C11b tungsten disilicide, -2.4% uniaxial strain along [110] | PET-OMAD-S (machine-learned potential) (remark: without LO-TO splitting) | highest-frequency Γ mode without LO–TO splitting 424 1/cm [experiment: WSi2 (I4/mmm): highest zone-centre phonon 450 cm⁻¹ (film, Raman scattering)]
K$_2$Ge$_2$Se$_5$ (P2$_1$/m, No. 11), +2.25% shear strain between [001] and [010] | DFT-PBE (remark: doubtful: the cell may not be fully relaxed) | hole effective mass m$_h$* harmonically averaged over directions 2.428 mₑ | strain energy 0.066 meV atom⁻¹
Ga$_4$AsN$_3$ (Cm, No. 8) | DFT (LDA) | E$_{form}$ -0.5 eV/atom
Ru$_2$AsSi (Fm-3m, No. 225) | SevenNet-l3i5 (machine-learned potential) | lowest zone-center optical phonon frequency (negative if imaginary) 103.0 1/cm
Sn2Si5Ge (P3m1), +0.5% uniaxial strain along [11-20] | GFN1-xTB (tight binding) | strain energy 0.125 meV atom⁻¹ | stress along the uniaxial loading direction (positive for tension) 0.351 GPa
W$_7$Mo intermetallic (P-4m2, No. 115), +3% uniaxial strain along [110], other dimensions held | DFT-r2SCAN | theoretical band gap E$_g$ 0.0 eV
SiSn (Cm, No. 8) | DFT-PBEsol | cell length a 22.00 Å | lattice parameter b 4.196 Å | c-axis length 7.370 Å | ρ 4.558 g/cm3 | ⟨d$_{NN}$⟩ 2.505 Å | ∠(a, c) of the conventional cell 109.4 °
GeSb$_2$S$_4$, 2D sheet | DFT (LDA) (remark: doubtful) | EA 6.2 eV